crystal  space group  system  method  remark  result  expt.
ordered HfS₁.₅Se₀.₅  -  ultrathin sheet  HSE06@PBE  -  electron affinity (EA) 4.70 eV  -
monoclinic Mn₃RuO₈  Pm, #6  +1.6% uniaxial strain along [100], other dimensions held  MS2  not the ground state  theoretical band gap E_g 0.00 eV  -
monoclinic ordered SnSe₁.₂₅S₀.₇₅  Cm, #8  -  PBEsol  doubtful: the gap is so narrow that the bands may be inverted  electron effective mass 0.32 m0  -
monoclinic Nb₂HfN₃  P2/m, #10  at 5 GPa  r2SCAN  -  density of electronic states g(E) within roughly 0.4 eV on either side of the Fermi level 0.384 states/eV per atom  -
trigonal BiAuS₂  P3m1, #156  at 6 GPa  PBEsol  -  unit cell dimension a 4.054 angstrom; ρ_calc 8.431 g/cm3; mean NN distance 2.546 angstrom  -
La4Mn3FeSi4  Pmm2  -  PBEsol  -  net magnetization 0.44 μB per atom  -
Tl3SbCl6  Fm-3m  at 6 GPa  PET-OMat-S (machine-learned potential)  -  volume 29.6 Å3/atom  -
orthorhombic AlB₂N₃  Imm2, #44  -  WC  -  electron effective mass 0.40 m0  -
3C-SiC  F-43m  -  r2SCAN+rVV10  doubtful: it includes the strain energy of another functional's geometry  E − E(P3m1) -0.21 meV/atom  -
ScAlO3  C2/m  -1.5% biaxial strain in the (001) plane  PBEsol  -  theoretical band gap E_g 3.89 eV  -
monoclinic MnI₂  C2/m, #12  +1.6% uniaxial strain along [010]  LDA  -  volume 31.1 Å3/atom  -
hexagonal MoMnN₂  P6̄m2, #187  at 12 GPa  PBEsol  -  unit cell dimension a 2.783 angstrom; lattice parameter c 10.40 angstrom; ρ_calc 8.516 g/cm3; mean NN distance 2.043 angstrom; shortest N–X distance (X in the first shell) 2.013 angstrom; longest N–neighbour distance in the first coordination sphere 2.115 angstrom  -
monoclinic Zn₂HgCdTe₄  Cm, #8  +3% uniaxial strain along [010]  PBE+D3(BJ)  -  electron effective mass 0.03 m0  -
trigonal Bi₃Ga₂In  P3m1, #156  +2.25% biaxial strain in the (10-10) plane, other dimensions held  PBE  -  mean NN distance 2.862 angstrom; shortest Bi–X distance (X in the first shell) 2.840 angstrom; longest Bi–neighbour distance in the first coordination sphere 3.008 angstrom  -
trigonal Hg₃STe₂  P3m1, #156  +1.5% uniaxial strain along [0001]  PBE+D3  -  volume 32.5 Å3/atom  -
tetragonal ordered CsCl₀.₅Br₀.₅  P4mm, #99  -0.5% biaxial strain in the (001) plane  PBE  -  volume 39.3 Å3/atom  -
GeSi5N8  I-4  +4.5% biaxial strain in the (100) plane, other dimensions held  PET-OMat-S (machine-learned potential)  -  E_strained − E_unstrained 62.77 meV/atom; average in-plane normal stress (+ tensile, − compressive) 20.31 GPa  -
orthorhombic GaIn₃Te₂Se₂  F222, #22  -2% uniaxial strain along [001]  HSE06  -  theoretical band gap E_g 0.47 eV  -
rhombohedral SnAg  R3̄m, #166  -  PBE  -  density of electronic states g(E) within roughly 0.2 eV on either side of the Fermi level 0.327 states/eV per atom  -
tetragonal Zr₂PbBaO₆  I4mm, #107  +1% uniaxial strain along [100]  PBEsol  -  E_strained − E_unstrained 0.835 meV/atom; σ (uniaxial, tension positive) 2.018 GPa  -
orthorhombic InB₇P₈  Pmm2, #25  -  GFN1-xTB (tight binding)  -  volume 17.0 Å3/atom  -
orthorhombic ZnSiO₃  Ibam, #72  -  PBEsol  -  unit cell dimension a 9.373 angstrom; b lattice parameter 10.95 angstrom; lattice parameter c 5.514 angstrom; ρ_calc 3.321 g/cm3; mean NN distance 1.697 angstrom; shortest O–X distance (X in the first shell) 1.635 angstrom  ZnSiO3 (amorphous): density 3.86 g/cm³ (glass)
TaMoAs2I2  Cm  -2% uniaxial strain along [010]  PBE+D3(BJ)  -  volume 22.1 Å3/atom  -
LiFeS2O8  C2/m  at 6 GPa  PBEsol0  -  largest local magnetic moment (spin contribution) 4.270 Bohr magnetons  LiFeS2O8 (P21/c) at ambient pressure: ordered moment 4.33 μB (for Fe, 1.85 K, neutron powder diffraction)
rhombohedral perovskite NbKO₃  -  +1.6% biaxial strain in the (0001) plane  r2SCAN  -  volume 13.3 Å3/atom  unstrained NbKO3 (P4mm): volume 12.98 Å³/atom (diffraction)
rhombohedral PbSnSi₆  R3m, #160  -1.5% biaxial strain in the (0001) plane, other dimensions held  PBE  -  E_strained − E_unstrained 6.112 meV/atom; average in-plane normal stress (+ tensile, − compressive) -2.719 GPa  -
ZrTaVSi6  P2  +1.5% uniaxial strain along [010], other dimensions held  r2SCAN  -  density of electronic states g(E) within roughly 0.2 eV on either side of the Fermi level 0.267 states/eV per atom; E_strained − E_unstrained 4.202 meV/atom; σ (uniaxial, tension positive) 6.200 GPa  -
In3Al3P3Sb2As  Pmm2  -  PET-MAD-S 1.6 (machine-learned potential)  -  volume 26.0 Å3/atom  -
Mn₂Nb Laves phase  -  -  PBEsol  -  density of electronic states g(E) within roughly 0.4 eV on either side of the Fermi level 1.486 states/eV per atom; near-E_F spin polarization 0.41 %; largest local magnetic moment (spin contribution) 0.541 Bohr magnetons  -
SiO2  Ima2  +2% biaxial strain in the (001) plane  PBEsol  -  unit cell dimension a 10.06 angstrom; b lattice parameter 8.787 angstrom; lattice parameter c 5.177 angstrom; ρ_calc 1.744 g/cm3; mean NN distance 1.621 angstrom; shortest O–X distance (X in the first shell) 1.618 angstrom  unstrained SiO2 (crystalline silica): density 2.66 g/cm³
orthorhombic Ru₆MgAs₂P₂  Amm2, #38  +2% biaxial strain in the (001) plane  r2SCAN  -  density of electronic states g(E) within roughly 0.4 eV on either side of the Fermi level 0.589 states/eV per atom  -
tetragonal TiAl₂BaO₆  P4/mmm, #123  -  PBEsol  -  volume 10.2 Å3/atom  -